RuCuGaAl (No. 216), on the lattice of RuPdGaAl | GGA-PBEsol | calculated band gap: 0.00 eV
Cu2CdSiSeTe3 (Cm), -2% uniaxial strain along [100] | HISS | calculated band gap: 1.74 eV
Ca2BiInS5 (No. 36) | CAM-B3LYP | calculated band gap: 5.42 eV
Mg2ZrTaN4 (No. 10) | GGA-PBEsol | calculated band gap: 0.00 eV
ScGeS (No. 129), on the lattice of YGeS | r²SCAN | calculated band gap: 0.00 eV
ordered Ga2.5Al0.5NP2 (No. 156), +1.6% biaxial strain in the (11-20) plane | AM05 | calculated band gap: 0.00 eV
monoclinic ZrO2 (P21/c), -3.6% uniaxial strain along [010] | GW (G0W0@HSE06) | calculated band gap: 5.99 eV; vs lab value: unstrained ZrO2 (P21/c): band gap = 5.5 eV
NaAgS (P63/mmc) | LDA | calculated band gap: 0.00 eV
ordered Ga0.2In0.8N (No. 87) | HSE | calculated band gap: 1.26 eV; vs lab value: Ga0.2In0.8N (alloy, P63mc): band gap = 0.98 eV (film, 10 K, photoluminescence)
Pt2Cu3 (No. 12) | GGA-PBEsol | calculated band gap: 0.00 eV
Ni4Ag (No. 166) | r²SCAN | calculated band gap: 0.00 eV
Mo2Sn3Sb (Fmm2) | PBEsol+DMFT | calculated band gap: 0.00 eV